Computed values

With MACE-MPA-0+D3(BJ) (machine-learned potential), we obtain for the hafnium zirconium tin sulfide HfZrSn2S8 (C2/m, #12) (+1% uniaxial strain along [010]) a mean atomic volume of 23.0 A^3/atom.
With PBEsol, we obtain for the tin germanide SnGe (P63mc, #186) a mean atomic volume of 28.4 A^3/atom.
With PET-OMAD-S (machine-learned potential), we obtain for the indium gallium nitride InGa3N4 (P3m1, #156) (-0.5% biaxial strain in the (0001) plane) a mean atomic volume of 12.3 A^3/atom.
With PBE, we obtain for TiNbAl2 (P4/mmm) a mean atomic volume of 16.5 A^3/atom.
With PBE, we obtain for Ba3Hf3Al2O2 (P-4m2) a mean atomic volume of 23.9 A^3/atom.
Calculations on intermetallic Mg2EuPd9 (R-3m, #166) with PBE+U yield a mean atomic volume of 18.0 A^3/atom.
Calculations on Ir2TlPb2 (P-3m1) (+1.2% uniaxial strain along [0001]) with PBEsol yield a mean atomic volume of 21.4 A^3/atom.
Calculations on the indium gallium nitride In2GaN3 (I-4m2, #119) with PBEsol yield a mean atomic volume of 14.0 A^3/atom.
Measurements on CO2 (Pa-3) at ambient pressure find a volume of 14.82 Å³/atom (150 K, diffraction). Calculations on CO2 (P6222) (at 9 GPa) with r2SCAN+D3(BJ)-ATM yield a mean atomic volume of 7.7 A^3/atom.
With PBEsol, we obtain for RhNiCuAl3 (Cmcm) a mean atomic volume of 12.9 A^3/atom.
Calculations on the tantalum molybdenum sulfide TaMo3S8 (P-6m2, #187) (+4.5% biaxial strain in the (0001) plane) with PBE+D3(BJ) yield a mean atomic volume of 19.0 A^3/atom.
Calculations on the tantalum niobium selenide TaNbSe3 (P21/m, #11) (+3% uniaxial strain along [010]) with PET-OMAD-S (machine-learned potential) yield a mean atomic volume of 19.8 A^3/atom.
Calculations on Bi8Se3S (P3m1) (+2.4% uniaxial strain along [0001]) with PBE yield a mean atomic volume of 31.7 A^3/atom.
Calculations on quadruple perovskite CaMn3V4O12 with MACE-MPA-0 (machine-learned potential) yield a mean atomic volume of 10.7 A^3/atom.
In experiments on Ni (Fm-3m), the volume is 10.94 Å³/atom (293 K, diffraction). With MACE-MPA-0 (machine-learned potential), we obtain for fcc nickel a mean atomic volume of 10.9 A^3/atom.
With r²SCAN, we obtain for NaSb2 (C2/m) a mean atomic volume of 33.3 A^3/atom.
When NbN (P-6m2) is measured, the volume is 10.44 Å³/atom (diffraction). Calculations on WC-type NbN (P-6m2) with r²SCAN yield a mean atomic volume of 10.9 A^3/atom.
Calculations on Ge2STe (R-3m) with PBEsol yield a mean atomic volume of 22.2 A^3/atom.
With PBEsol, we obtain for vacancy-ordered double perovskite Rb2SnBr6 (Fm-3m) (+1.5% biaxial strain in the (110) plane) a mean atomic volume of 34.0 A^3/atom.
Calculations on HfZrN2 (P4mm) (+2% biaxial strain in the (001) plane) with PET-MAD-S 1.6 (machine-learned potential) yield a mean atomic volume of 12.3 A^3/atom.
As measured, ZnO (P63mc) has a volume of 11.90 Å³/atom (293 K, diffraction). With PBE+D3(BJ), we obtain for B3 zinc oxide a mean atomic volume of 12.1 A^3/atom.
With PBEsol, we obtain for the magnesium cadmium zinc sulfide MgCdZn2S4 (Amm2, #38) (+3.6% biaxial strain in the (010) plane) a mean atomic volume of 22.3 A^3/atom.
Calculations on Cs3Rb2Br2I3 (I4/mmm, #139) (+1.6% uniaxial strain along [001]) with PBE yield a mean atomic volume of 50.9 A^3/atom.
As measured, Sr2NiWO6 (I4/m) has a volume of 12.22 Å³/atom (diffraction). Calculations on cubic strontium nickel tungstate with PET-OMat-S (machine-learned potential) yield a mean atomic volume of 12.8 A^3/atom.
Calculations on Zn3SeTe2 (P3m1) (+1% biaxial strain in the (0001) plane) with r²SCAN yield a mean atomic volume of 27.0 A^3/atom.
With PET-OMat-S (machine-learned potential), we obtain for Cr4AlSnC2 (P-6m2) a mean atomic volume of 12.0 A^3/atom.
With SevenNet-0 (machine-learned potential), we obtain for the rubidium copper sulfide Rb2Cu3S4 (Fmmm, #69) a mean atomic volume of 24.0 A^3/atom.
With PET-OMAD-S+D3(BJ) (machine-learned potential), we obtain for the gallium aluminum oxide GaAlO3 (Cm, #8) a mean atomic volume of 9.8 A^3/atom.
As measured, CuInSe2 (I-42d) at ambient pressure has a volume of 24.24 Å³/atom (diffraction). Calculations on CuInSe2 (copper indium diselenide) (P-4m2, #115) (at 0.5 GPa) with PBEsol yield a mean atomic volume of 24.0 A^3/atom.
With PBE, we obtain for Ag6AlAs (Pmm2) a mean atomic volume of 17.7 A^3/atom.
As measured, unstrained GaP (F-43m) has a volume of 20.24 Å³/atom (diffraction). Calculations on wurtzite gallium phosphide (-1.2% uniaxial strain along [11-20]) with GFN1-xTB (tight binding) yield a mean atomic volume of 22.4 A^3/atom.
With r²SCAN, we obtain for the titanium nickel silicide TiNiSi4 (Amm2, #38) a mean atomic volume of 13.2 A^3/atom.